| compound | space group | case | method | remark | result | measured |
|---|---|---|---|---|---|---|
| Cu₂SnTe₃(010) surface | Imm2 | 19.3 Å film | WC | - | calculated band gap 0.00 eV | - |
| Sr2TaNb4O9 | P4/mmm | N substituting for O (next to 2 Ta), 1 in 18 | r2SCAN meta-GGA | - | substitution energy 2.41 eV | - |
| PtPd3Se8 | C2/m | sheet, 1 layer | rVV10 | - | electron affinity 5.01 eV | - |
| LaZnHfAs3 | P21/m | neutral As-on-Zn antisite, 24-atom cell, from the pure elements | GGA-PBEsol | - | formation energy 1.79 eV | - |
| Cr2Rh3Pt4 | C2/m | - | DFT-LDA | not the ground state | magnetic moment 0.35 μB per atom | - |
| TiCo₂Ni | P4/mmm | - | GGA-PBEsol | - | density of states within about 0.4 eV of the Fermi level 0.993 states/eV per atom; spin polarisation near the Fermi level -42.18 %; largest spin moment on one atom 0.887 μB | - |
| Mg₂ZnO₃(010) surface | Cmmm | 6.4 Å film | GGA-PBEsol | - | surface energy 0.89 J/m² | - |
| Sr₂PdCuAs₂(112̄0) surface | P6̄m2 | 8.4 Å film | MACE-MPA-0 (machine-learned potential) | - | surface energy 0.84 J/m² | - |
| GdPd₄In | F4̄3m | - | HSE06 hybrid DFT | doubtful: it includes the strain energy of another functional's geometry | formation energy -0.79 eV per atom | - |
| TaPtSe₃Te | Cm | two-dimensional crystal, 4 layers | rVV10 | doubtful | work function 4.54 eV | - |
| ScSbSe(110) surface | P4/nmm | 13.4 Å film | r2SCAN meta-GGA | - | mean distance to the nearest neighbour 2.748 Å; distance between the film's outermost nuclei 11.36 Å; shortest distance between two atoms 2.575 Å | - |
| Cs₃H₂F | I4/mmm | - | GGA-PBEsol | - | volume 28.6 Å³ per atom | - |
| ordered Hg₀.₄Zn₀.₆S(100) surface | Imm2 | 3.9 Å film | r²SCAN+rVV10 | - | electron affinity 3.82 eV | - |
| D019 Ni₃In | - | As_{Ni}, 1 in 18 | GGA-PBEsol | doubtful | net spin moment of the cell 0.000 μB | - |
| RuCu₈Al₃ | P3m1 | - | r2SCAN meta-GGA | - | lattice constant a 4.112 Å; lattice constant c 10.05 Å | - |
| L12 PtNi₃ | - | - | HSEsol | - | density of states within about 0.2 eV of the Fermi level 0.475 states/eV per atom; spin polarisation near the Fermi level -46.95 %; largest spin moment on one atom 0.936 μB | - |
| Hf3ZrPd2 | P4mm | - | r2SCAN meta-GGA | - | formation energy -0.53 eV per atom | - |
| Cd₂P₃I | C2/c | - | HSE06 hybrid DFT | - | volume 24.2 Å³ per atom | Cd2P3I (Cc): volume 23.74 Å³/atom (diffraction) |
| HfTi₅Ga₆(001) surface | Immm | 6.0 Å film | GGA-PBEsol | - | density of states within about 0.2 eV of the Fermi level 1.215 states/eV per atom | - |
| PbBiO₂F | P2₁/m | Li_{Pb}, 1 in 6 | GGA-PBEsol | - | lattice constant a 6.493 Å; lattice constant b 3.833 Å; lattice constant c 7.664 Å; mean distance from the doped site to its 4 nearest neighbours 2.064 Å; change in volume per atom -1.721 % | - |
| Co₅Cu | Pm | - | GGA-PBEsol | doubtful: it relaxed to a cell whose proportions differ from the given one's by over 8% | magnetic moment 1.29 μB per atom | - |
| Nb11Mo | C2/m | neutral Nb vacancy (site 4 of 5), 36-atom cell | HSE03 | - | density of states within about 0.4 eV of the Fermi level 1.149 states/eV per atom | - |
| BaMoSbO₆(112̄0) surface | P312 | 10.8 Å film | r2SCAN meta-GGA | - | electron affinity 4.42 eV | - |
| β-CuCNS | R3m | In_{Cu}, 1 in 8 | HSE06 hybrid DFT | - | mean distance from the doped site to its nearest neighbour 2.479 Å; change in volume per atom 5.295 % | - |